DFT results

When BiLi$_{2}$NaCl$_{6}$ in No. 146 (same cell size and shape as NaLi$_{2}$BiBr$_{6}$) is calculated with r2SCAN, the theoretical energy band gap is 4.38 eV.
When TiWSi$_{3}$C$_{5}$ in No. 156 is calculated with SCAN+rVV10, the formation energy is 0.01 eV atom⁻¹.
When Ga$_{3}$LiAs$_{2}$Te$_{2}$ in No. 115 is calculated with PBEsol (remark: doubtful), the mean clamped-ion dielectric constant is 10.47 and the zero-frequency electronic refractive index (directional average) is 3.235.
When Sc3CoPd2Ag3Zn3 in Imm2 is calculated with HSE12s, the theoretical energy band gap is 0.00 eV.
When B4N2PAs in R3m is calculated with PBEsol, the second-order elastic constant C$_{33}$ is 563.1 GPa, the second-order elastic constant C$_{44}$ is 142.6 GPa, the polycrystalline Poisson's ratio ν (Hill average) is 0.232, the hardness (Vickers, empirical estimate) is 20.32 GPa, the isotropic aggregate V$_{P}$ is 9.779 km/s and the polycrystalline transverse sound velocity is 5.779 km/s.
We ran r²SCAN+D3(BJ) on La$_{4}$O$_{2}$Te$_{3}$S in No. 8 and found that its CBM effective mass is 0.53 m0.
When Sn$_{3}$O$_{4}$ in No. 14 is calculated with rVV10, the theoretical min. direct gap is 2.336 eV.
We ran LDA on PdBaGe$_{3}$ in No. 107 (external pressure of 0.5 GPa) and found that its atomic volume is 20.5 Å^3/atom.
When Ru$_{2}$SrO$_{6}$ in No. 162 ((0001)-plane biaxial strain: -4.5%) is calculated with HSE06, the theoretical min. direct gap is 0.540 eV, the strain energy is 45.58 meV/atom and the direction-averaged in-plane stress σ$_{ip}$ (positive for tension) is -11.26 GPa. In experiments on unstrained Ru2SrO6 (P-31m), the band gap is 0.4 eV (single crystal, 10 K, Ru L3 RIXS).
When SnRh$_{2}$Cr in No. 139 (+1% uniaxial strain parallel to [110]) is calculated with r2SCAN, the atomic volume is 15.2 Å^3/atom.
When Cu2SnS3 in Imm2 (at 3 GPa) is calculated with r2SCAN, the theoretical energy band gap is 0.00 eV.
When HfMoSe2Te2 in P3m1 is calculated with rVV10, the bulk elastic modulus is 35 GPa.
We ran HSE03 on MgPtPd2 in P4/mmm and found that its theoretical energy band gap is 0.00 eV.
When AlGa$_{2}$BP$_{4}$ in No. 111 is calculated with r2SCAN (remark: without LO-TO splitting), the top zone-centre optical mode is 579 cm^-1.
When Zn$_{2}$BeHgS$_{2}$Se$_{2}$ in No. 3 is calculated with PET-MAD-S 1.6 (machine-learned potential) (remark: without LO-TO splitting), the top zone-centre optical mode is 482 cm^-1.
We ran LDA on Au$_{2}$Nb$_{3}$ in No. 139 ((001)-plane biaxial strain: +2.4%) and found that its D(E) averaged from about 0.2 eV below to about 0.2 eV above E$_{F}$ is 0.650 states/eV per atom, its strain energy is 18.19 meV/atom and its direction-averaged in-plane stress σ$_{ip}$ (positive for tension) is 7.119 GPa.
We ran SevenNet-0+D3(BJ) (machine-learned potential) on CsRbAg2Te2 in P-3m1 (remark: without LO-TO splitting) and found that its top zone-centre optical mode is 134 cm^-1.
When In$_{2}$Ba$_{2}$O$_{5}$ in No. 123 is calculated with PBEsol, the G$_{Hill}$ is 28.66 GPa, the Hill-averaged Young's modulus is 78.80 GPa, the second-order elastic constant C$_{11}$ is 160.1 GPa, the second-order elastic constant C$_{12}$ is 151.5 GPa and the second-order elastic constant C$_{13}$ is 59.08 GPa.
We ran PET-OMat-S (machine-learned potential) on SnCu$_{4}$Sb$_{10}$ in No. 160 and found that its softest optical mode frequency at q = 0 (negative if unstable) is 25.71 cm^-1.
We ran PET-OMAD-S (machine-learned potential) on SnGaZn$_{2}$Pd$_{4}$ in No. 123 (remark: without LO-TO splitting) and found that its top zone-centre optical mode is 205 cm^-1.
We ran PBEsol on ordered Si$_{0.5}$Ge$_{1.5}$C$_{3}$ in No. 8 (remark: doubtful: the gap is so narrow that the bands may be inverted) and found that its directionally averaged hole effective mass (harmonic mean) is 0.285 m0.
When 2H-WSe$_{2}$ (uniaxial strain ∥ [0001]: -3%, transverse dimensions constant) is calculated with DD-RSH-CAM, the theoretical energy band gap is 1.27 eV. When unstrained WSe2 (P63/mmc) is measured, the band gap is 1.16 eV (single crystal, indirect, photocurrent spectroscopy).
We ran DD-RSH-CAM on Ba$_{4}$Cl$_{3}$FAt$_{4}$ in No. 121 and found that its theoretical energy band gap is 5.10 eV.
When SnHfS$_{2}$Te$_{2}$ in No. 164 is calculated with LDA, the softest optical mode frequency at q = 0 (negative if unstable) is 35.63 cm^-1.